Simulation summary

r²SCAN run on Lu2ScAlO6 (I4/m) finished: volume per atom = 11.0 Å³/atom
MACE-MPA-0 (machine-learned potential) run on BiSbSe4 (Cmmm) finished: formation energy = -0.02 eV atom⁻¹
MACE-MPA-0 (machine-learned potential) run on TlGaPAs (Pmm2) finished: volume per atom = 25.7 Å³/atom
GGA-PBEsol run on ordered AlP0.4As0.6 (R3m) (remark: without LO-TO splitting) finished: highest phonon wavenumber at q = 0 (without LO–TO splitting) = 449 cm⁻¹
GGA-PBEsol run on bismuth(III) chloride (BiCl3) (Pm-3m), +2% biaxial strain in the (001) plane, other dimensions held (remark: doubtful; without LO-TO splitting) finished: highest phonon wavenumber at q = 0 (without LO–TO splitting) = 78 cm⁻¹
PET-OMAD-S (machine-learned potential) run on In2AlPSb2 (Cm) (remark: without LO-TO splitting) finished: highest phonon wavenumber at q = 0 (without LO–TO splitting) = 380 cm⁻¹
SevenNet-0 (machine-learned potential) run on Pb2SnHfO6 (P4/mmm) finished: formation energy = -2.00 eV atom⁻¹
GGA-PBE run on 211 MAX phase Ti2AlC finished: volume per atom = 14.0 Å³/atom
PBE+U run on CdCoF4 (I41/a) finished: volume per atom = 12.9 Å³/atom
RPBE run on LaOBiS2, isolated sheet finished: calculated Eg^dir = 0.933 eV
GGA-PBEsol run on FePd3 (Pmmm) finished: lowest zone-centre optic mode frequency (negative when imaginary) = 97.66 cm⁻¹
PET-OMat-S (machine-learned potential) run on ordered Si0.5Ge0.5 (Pmm2) (remark: without LO-TO splitting) finished: highest phonon wavenumber at q = 0 (without LO–TO splitting) = 458 cm⁻¹ [experiment: Si0.5Ge0.5 (diamond-type random alloy, Fd-3m): highest zone-centre phonon = 490 cm⁻¹ (film, 300 K, Raman scattering)]
GGA-PBEsol run on AlB2P2As (Imm2) finished: distance from P to its farthest first-shell neighbor = 2.036 angstrom
EAM (force field) run on CoNiCu2 (P3m1) finished: incompressibility = 141 GPa
PBE+D3(BJ) run on MgCdCl4 (P2/m) finished: polycrystalline shear modulus in the Voigt-Reuss-Hill approximation = 11.20 GPa, Hill-averaged Young's modulus = 28.76 GPa, VRH Poisson's ratio = 0.284
GW (G0W0 from LDA) run on wurtzite aluminium nitride (P63mc), -0.8% biaxial strain in the (0001) plane finished: calculated Eg^dir = 6.231 eV [experiment: unstrained AlN (wurtzite, P63mc): band gap = 6.2 eV (298 K)]
rSCAN run on RhCu2 (I4/mmm) finished: calculated band gap = 0.00 eV
GGA-PBEsol run on LaMn2Ge2 (I4/mmm), spins alternating (001) planes finished: near-Fermi-level density of states (DOS, window half-width ≈ 0.4 eV) = 0.653 states/eV per atom, maximum local spin moment = 2.016 μ_B, total energy relative to the ferromagnetically initialized calculation = -11.41 meV per Mn atom [experiment: LaMn2Ge2 (I4/mmm): ordered moment = 3.13 μB (for Mn, roughly, the total of in-plane spiral and ferromagnetic components, at 28 K, by neutron diffraction, on a powder)]
PET-OMat-S (machine-learned potential) run on AgPtCu (P3m1) (remark: without LO-TO splitting) finished: highest phonon wavenumber at q = 0 (without LO–TO splitting) = 214 cm⁻¹
r²SCAN run on Zn2SiGeN4 (Pc) finished: unit-cell parameter a = 5.111 angstrom, b = 5.343 angstrom, lattice parameter c = 8.135 angstrom, density = 5.514 g/cc, ⟨dNN⟩ = 1.830 angstrom, angle between the a and c axes of the conventional cell = 128.8 °
PBEsol+D3 run on ordered InSe0.5S0.5 (P63mc), at 4 GPa (remark: without LO-TO splitting) finished: highest phonon wavenumber at q = 0 (without LO–TO splitting) = 304 cm⁻¹
GGA-PBE run on In5GaN6 (Pmm2) (remark: doubtful) finished: polycrystalline shear modulus in the Voigt-Reuss-Hill approximation = 56.88 GPa, Hill-averaged Young's modulus = 148.5 GPa, VRH Poisson's ratio = 0.305, Vickers hardness predicted by an empirical model = 8.589 GPa, aggregate compressional wave velocity VP = 5.555 km/s, speed of sound (shear waves, polycrystal) = 2.940 km/s
GGA-PBE run on YTi4Cu3O12 (Im-3), +1.6% uniaxial strain along [111] finished: near-Fermi-level density of states (DOS, window half-width ≈ 0.4 eV) = 0.200 states/eV per atom, maximum local spin moment = 0.425 μ_B, elastic strain energy = 1.882 meV per atom, uniaxial tensile stress (negative in compression) = 3.779 GPa
HSE run on As2Sb2S3Te3 (C2/m) finished: calculated Eg^dir = 0.515 eV